{"compound": "Ag2ZnSiO4", "space_group": "Pc", "system": "-3% biaxial strain in the (001) plane", "method": "HSE06", "lowest optical-branch frequency at the BZ center (negative for an imaginary mode) [cm^-1]": 46.61}
{"compound": "AgCu", "space_group": "P63/mmc", "method": "HSE06", "density of states N(E) averaged over approximately EF ± 0.2 eV [states/eV per atom]": 0.227, "average vF [10⁵ m/s]": 9.538}
{"compound": "ZrSSe", "space_group": "No. 156", "system": "at 3 GPa", "experiment": "ZrSSe (alloy, P-3m1) at ambient pressure: band gap 1.32 eV (optical absorption)", "method": "PBE0", "calculated bandgap energy [eV]": 1.64}
{"compound": "SnCdCuAgSeS₃", "space_group": "No. 1", "system": "+1.5% biaxial strain in the (010) plane", "method": "HISS", "average volume per atom [Å^3/atom]": 23.9}
{"compound": "SnCuLa₃Se₇", "space_group": "No. 173", "method": "PBEsol", "average volume per atom [Å^3/atom]": 25.4}
{"compound": "GaMnP₂O₈", "space_group": "No. 5", "system": "on the lattice of AlGaP2O8", "method": "PBEsol", "maximum local spin moment [μ_B]": 3.231}
{"compound": "HfBa₂OS₃", "space_group": "No. 71", "method": "r²SCAN+D3(BJ)", "formation energy from the elements [eV/atom]": -2.68}
{"compound": "CuAu-ordered AlGaN₂", "system": "at 8 GPa", "method": "PBEsol", "lowest optical-branch frequency at the BZ center (negative for an imaginary mode) [cm^-1]": 252.8, "lattice thermal conductivity at room temperature, averaged over x, y and z [W/mK]": 166.6, "κ_lat ⊥ c at room temperature [W/mK]": 182.1, "c-axis phonon thermal conductivity κph at room temperature [W/mK]": 135.6, "Tr(κL)/3 at room temperature with zero isotopic mass variance [W/mK]": 181.5}
{"compound": "Rh₂Lu₂Sb", "space_group": "No. 71", "method": "PET-OMat-S (machine-learned potential)", "formation energy from the elements [eV/atom]": -0.89}
{"compound": "SnZnCu₂Se₃S", "space_group": "No. 8", "method": "mBEEF", "density of states N(E) averaged over approximately EF ± 0.4 eV [states/eV per atom]": 0.183}
{"compound": "Ag2SiS3", "space_group": "Cmc21", "method": "r²SCAN+D3(BJ)-ATM", "formation energy from the elements [eV/atom]": -0.51}
{"compound": "HgMg₅S₂Se₂Te₂", "space_group": "No. 1", "method": "PBEsol", "total (electronic + ionic) dielectric constant": 9.1}
{"compound": "InSc₃Cd₂O₈", "space_group": "No. 166", "method": "r²SCAN+D3(BJ)", "total (electronic + ionic) dielectric constant": 13.6}
{"compound": "CuFr₅O₂Te", "space_group": "No. 123", "system": "-3% biaxial strain in the (110) plane", "method": "HSE06", "calculated bandgap energy [eV]": 1.54}
{"compound": "Z phase (CrTaN)", "method": "PBEsol", "formation energy from the elements [eV/atom]": -0.90}
{"compound": "AlLuSi₂O₇", "space_group": "No. 5", "method": "r²SCAN+D3(BJ)-ATM", "formation energy from the elements [eV/atom]": -3.32}
{"compound": "KNaZn2Sb2", "space_group": "P-3m1", "method": "MN15-L", "calculated bandgap energy [eV]": 1.04}
{"compound": "SnNi₅", "space_group": "No. 155", "method": "MACE-MPA-0 (machine-learned potential)", "formation energy from the elements [eV/atom]": -0.06}
{"compound": "AlGaPd₂Cd₄", "space_group": "No. 187", "method": "r2SCAN", "basal-plane ρe-ph at room temperature [μΩ-cm]": 6.668, "ρc (phonon-limited, 300 K) [μΩ-cm]": 22.08, "dimensionless electron–phonon coupling λel-ph": 0.281, "average distance an electron travels between collisions at room temperature [nm]": 16.98}
{"compound": "AuZrCaLi", "space_group": "No. 216", "method": "PBEsol", "B0 [GPa]": 69}
{"compound": "Cd₃BeS₂Se₂", "space_group": "No. 160", "system": "+1% biaxial strain in the (10-10) plane, other dimensions held", "method": "r2SCAN", "remark": "doubtful", "⟨ε∞⟩": 5.841, "polarization-averaged long-wavelength refractive index": 2.417}
{"compound": "PbSnLa₂O₂", "space_group": "No. 99", "method": "HISS", "average volume per atom [Å^3/atom]": 23.7}
{"compound": "TaPd2Al", "space_group": "P4/mmm", "system": "+2% biaxial strain in the (001) plane", "method": "HISS+SOC", "calculated bandgap energy [eV]": 0.00}
{"compound": "TiGeO4", "space_group": "Cmmm", "method": "PBEsol", "arithmetic mean of the Voigt and Reuss shear moduli [GPa]": 121.7, "VRH Young's modulus [GPa]": 309.7, "isotropic Poisson ratio (VRH)": 0.272, "longitudinal acoustic velocity (polycrystalline average) [km s⁻¹]": 8.697, "transverse wave speed cT in a polycrystalline solid [km s⁻¹]": 4.864}